Calculated properties

crystal; symmetry; system; method; remark; calculated Eg [eV]; expt.
BeMnTe2 (beryllium manganese telluride); I-42d; -; RS-DDH; -; 2.81; -
Mg2Au2Ga intermetallic; Immm; +3% biaxial strain in the (010) plane; mBEEF; -; 0.00; -
C8H12S4; P-1; -; HSE06+D3; -; 2.81; -
post-perovskite MgGeO3; Cmcm; -; r²SCAN; -; 3.61; MgGeO3 (Pbca): optical gap = 5.68 eV (polycrystal, 295 K, diffuse reflectance)
TiMoN (titanium molybdenum nitride); I4_1md; +2% uniaxial strain along [110]; GGA-PBEsol; -; 0.00; -
FeCoNi2B4 (iron cobalt nickel boride); Pm; +3% uniaxial strain along [100], other dimensions held; DFT-LDA; -; 0.00; -
C2H2N4O12; P2_1/c; -2.4% biaxial strain in the (010) plane; HSE06+D3(BJ); -; 5.88; -
RbMoBr6 (rubidium molybdenum bromide); R-3m; -; HSEsol; -; 0.96; -
SrCo2O3 (strontium cobalt oxide); Cmmm; +3.38% shear strain between [001] and [010]; HSE; doubtful; 1.93; -
ZrB12 (zirconium boride); Fm-3m; -; r²SCAN+SOC; -; 0.00; band gap = 0 eV (a metal, no gap)
TiTa2VS8 (titanium tantalum vanadium sulfide); P2/m; on the lattice of HfTa2VS8; HSE03; -; 0.00; -
Mo3Se2Te6Zr; P3m1; on the lattice of TiMo3Se2Te6; HSE; -; 0.00; -
Cs3O4Sb; Imm2; -; HSE; -; 4.39; -
CsRbLa2O4; P-6m2; -1% uniaxial strain along [1-100]; HSE; -; 4.40; -
MgYAg2 intermetallic; P6_3/mmc; -; GGA-PBEsol; -; 0.00; -
MgCuAs (magnesium copper arsenide); I4_1md; -; r²SCAN-L; -; 0.00; -
RbKSe5 (rubidium potassium selenide); Cm; -; r²SCAN; -; 1.08; -
α-B2Mo; P6/mmm; +1% uniaxial strain along [1-100]; HISS; -; 0.00; unstrained B2Mo (hexagonal, P6/mmm): band gap = 0 eV (metallic, no gap)
MoRu3Ni2; Amm2; -1% uniaxial strain along [100]; HISS; -; 0.00; -
In4GaAlAs6 (indium gallium aluminum arsenide); Cm; +1.6% biaxial strain in the (001) plane; r²SCAN; -; 0.21; -
PbCd3Te4 (lead cadmium telluride); R3m; -; HSE; -; 1.57; -
AgNCO; P21/m; -; rev-vdW-DF2; -; 3.06; -
α-MnMoO4-type CrO4V; -; at 4.5 GPa; PBE0; -; 3.93; CrO4V (phase II) at ambient pressure: band gap = 2.6 eV
As3Ga7N2P2; Cm; -; r²SCAN+rVV10; -; 0.70; -